rhombohedral Si2OI6 [R-3]; DFT-r2SCAN; net magnetic moment: 0.00 μB/atom
rhombohedral LiMnP [R-3m], (0001) surface plane; DFT-r2SCAN; surface energy: 0.37 J/m2
orthorhombic GeMo2N4 [Cmc2_1]; DFT-r2SCAN; density: 7.04 g/cm³; energy above competing phases: 53 meV/atom; cohesive energy: 5.28 eV/atom; states at Fermi level: 0.13 per eV per atom
hexagonal CuFeRh2O5 [P-6m2]; r2SCAN+U; density: 6.61 g/cm³; energy above competing phases: 35 meV/atom
cubic Fe3WO6 [Pa-3]; r2SCAN+U, by a search for non-collinear orders; net moment with spins free to turn: 0.00 μB per formula unit
monoclinic Ni4P5 [C2/m], NM calculation; r2SCAN+rVV10; volume: 12.7 Å³/atom
AuGaZrO4 [P-1]; DFT-r2SCAN; formation energy: -2.27 eV/atom
triclinic Fe3TaSe5 [P-1]; r2SCAN+rVV10; density: 6.39 g/cm³; energy above competing phases: 24 meV/atom; cohesive energy: 4.61 eV/atom; states at Fermi level: 0.15 per eV per atom
ilmenite AgSbO3 [R-3]; DFT-r2SCAN; formation energy: -1.13 eV/atom
rhombohedral BeB12N2 [R-3m]; r2SCAN+rVV10; shear modulus: 216 GPa; Young's modulus: 502 GPa
zincblende MgTe; DFT-r2SCAN; volume: 33.8 Å³/atom; vs measured: MgTe (P63mc): volume = 32.42 Å³/atom (diffraction)
orthorhombic S [I222]; rev-vdW-DF2; formation energy: 0.01 eV/atom; vs measured: S (monoclinic β, P21/c): formation enthalpy = 0.3 kJ/mol (relative to rhombic sulfur)
La2PtBiSb [P-6m2]; r2SCAN+D4; volume: 30.1 Å³/atom
Ag3InHfO5 [P2/c]; DFT-r2SCAN; net magnetic moment: 0.00 μB/atom
tetragonal MgS [I4/mcm]; DFT-r2SCAN; formation energy: -1.57 eV/atom; vs measured: MgS (Fm-3m): formation enthalpy = -82.2 kcal/mol (marked doubtful in source)
cubic K4Ba4Ti3SnRu4O24 [P-43m]; DFT-r2SCAN; net magnetic moment: 0.00 μB/atom